First-principles data

MACE-MPA-0 (machine-learned potential) predicts that RuAuZn2 (space group P4/mmm, no. 123) has a volume per atom of 14.7 A^3/atom. TM predicts that ordered Mg0.6Zn0.4Se (space group I-4m2, no. 119) has a volume per atom of 24.5 A^3/atom. PBEsol predicts that ordered Ba0.5Ca0.5Mg (space group P4/mmm, no. 123) has a volume per atom of 34.4 A^3/atom. HSE06 predicts that Sc2Co5NiB4 (space group Cmmm, no. 65) has a volume per atom of 10.0 A^3/atom. mBEEF predicts that Ba2PdCuSb2 (space group P-6m2) has a volume per atom of 29.7 A^3/atom. LDA gives ordered CdGe0.5Si0.5As2 (space group I-4, no. 82) (under 3 GPa) a volume per atom of 22.8 A^3/atom. MS0 predicts that In2Al2N3As (space group R3m, no. 160) has a volume per atom of 15.8 A^3/atom. r2SCAN predicts that Cd2SnPbPSb3 (space group P1, no. 1) has a volume per atom of 33.2 A^3/atom. r2SCANh predicts that Pb2CdSn2S5 (space group R-3m) has a volume per atom of 24.4 A^3/atom. HSE06 predicts that NaLi3B2F10 (space group C2/m) (+0.5% biaxial strain in the (001) plane) has a volume per atom of 11.1 A^3/atom. r2SCAN predicts that Pb3Si5 (space group Cm) has a volume per atom of 26.9 A^3/atom. HSE06 predicts that ordered Cd0.6Zn0.4S0.2Se0.8 (space group R3m, no. 160) has a volume per atom of 25.9 A^3/atom. HSE06 gives TiAlH6 (space group R-3, no. 148) a volume per atom of 7.8 A^3/atom. PBEsol predicts that ordered Cd0.5Hg0.5Se0.25Te0.75 (space group P3m1, no. 156) has a volume per atom of 32.9 A^3/atom. HSE06 predicts that GaIn4As3Bi2 (space group R3m, no. 160) has a volume per atom of 31.0 A^3/atom. LDA gives La2MgZnN (space group P4/mmm) (at 1.5 GPa) a volume per atom of 20.9 A^3/atom. HSE06 gives Zn3Cu (space group Pmmm) (remark: doubtful: it relaxed to a cell whose proportions differ from the given one's by over 8%) a volume per atom of 13.8 A^3/atom. r2SCAN+D4 predicts that ordered MgIn1.5Ga0.5O4 (space group R-3m, no. 166) has a volume per atom of 12.1 A^3/atom. r2SCAN predicts that ordered Ti3Mo1.5W0.5Al (space group I4mm, no. 107) has a volume per atom of 16.0 A^3/atom. r2SCAN gives InAuSn (space group I4/mmm, no. 139) a volume per atom of 23.3 A^3/atom. EAM (force field) predicts that TiMo2Pt (space group P4_2/mmc, no. 131) has a volume per atom of 16.4 A^3/atom. HSE06 gives Ca3As2P (space group P-62m) a volume per atom of 25.6 A^3/atom. MS-PBEl gives Cs2PbCl4Br2 (space group I4/mmm, no. 139) a volume per atom of 39.7 A^3/atom. rigid-ion Morse (force field) predicts that rutile GeO2 (space group P42/mnm) (+2% uniaxial strain along [001]) has a volume per atom of 9.5 A^3/atom. Experimentally, unstrained GeO2 (P42/mnm) has a volume of 9.22 Å³/atom (diffraction). PET-MAD-S 1.6 (machine-learned potential) predicts that HfV2Mo3 (space group Cmmm) has a volume per atom of 15.8 A^3/atom. r2SCAN+D3(BJ)-ATM predicts that SnSe2 (space group R-3m, no. 166) has a volume per atom of 27.0 A^3/atom. Measurements on SnSe2 (P-3m1) find a volume of 25.64 Å³/atom (diffraction). HSE06 gives Cs3FI2 (space group P-3m1, no. 164) a volume per atom of 46.7 A^3/atom. rVV10 predicts that PbHg2ZnTe2S2 (space group Pmm2, no. 25) has a volume per atom of 32.2 A^3/atom. N12 predicts that Cd3Hg3Se5Te (space group P3m1, no. 156) (ε_biax = -1.5% in the (10-10) plane) has a volume per atom of 29.5 A^3/atom. r2SCAN predicts that Al5InAs6 (space group P-31m, no. 162) (uniaxially strained by -1% along [1-100]) has a volume per atom of 18.9 A^3/atom. HISS predicts that VCr3Se3S3 (space group P1, no. 1) (remark: not the ground state) has a volume per atom of 19.1 A^3/atom. r2SCAN-L predicts that Zr3TaSi4 (space group Pm) has a volume per atom of 16.9 A^3/atom.